First-principles data

According to MACE-MPA-0 (machine-learned potential), LaO6Ru2Sc (C2/m, #12) has a mean atomic volume of 12.3 A^3/atom.
At the SevenNet-0+D3(BJ) (machine-learned potential) level, PS12Sb7 (Pm, #6) shows a mean atomic volume of 22.8 A^3/atom.
At the r²SCAN level, MnS2 (Fd-3m) shows a mean atomic volume of 18.6 A^3/atom. Experimentally, MnS2 (Pa-3) has a volume of 18.76 Å³/atom (diffraction).
At the r²SCAN level, In2OSr6 (Fm-3m, #225) (under uniaxial strain of +1% in the [111] direction) shows a mean atomic volume of 34.0 A^3/atom.
According to PBEsol, AlGaN5Sc3 (Imm2, #44) has a mean atomic volume of 10.4 A^3/atom.
At the r²SCAN level, AcCuF6 (R-3m, #166) (remark: not the ground state) shows a mean atomic volume of 12.7 A^3/atom.
According to PBEsol, Mg4Sc6HfZr (I4/mmm) (-2% biaxial strain in the (001) plane) has a mean atomic volume of 22.4 A^3/atom.
According to mBEEF, TiFeNiZn (F-43m) has a mean atomic volume of 12.0 A^3/atom.
According to GFN1-xTB (tight binding), Pb4STe3 (R-3m, #166) has a mean atomic volume of 28.2 A^3/atom.
At the r²SCAN level, U2BiN2 (I4/mmm) shows a mean atomic volume of 19.4 A^3/atom. When it is measured, the volume is 19.37 Å³/atom (diffraction).
According to SevenNet-l3i5 (machine-learned potential), In2O6PdSn (R3, #146) has a mean atomic volume of 13.1 A^3/atom.
According to PBEsol, BGa4In3Sb8 (P3m1, #156) (under uniaxial strain of -1.2% in the [11-20] direction) has a mean atomic volume of 29.1 A^3/atom.
According to MACE-MPA-0 (machine-learned potential), Ag5Cu (P4/mmm) has a mean atomic volume of 17.0 A^3/atom.
At the HSE06 level, Eu4MgSr (P4/mmm, #123) shows a mean atomic volume of 47.1 A^3/atom.
At the SevenNet-l3i5 (machine-learned potential) level, IrNi2Ta (P4/mmm, #123) shows a mean atomic volume of 13.5 A^3/atom.
At the CHGNet 0.3.0+D3(BJ) (machine-learned potential) level, MgSSeZn (R3m, #160) shows a mean atomic volume of 22.6 A^3/atom.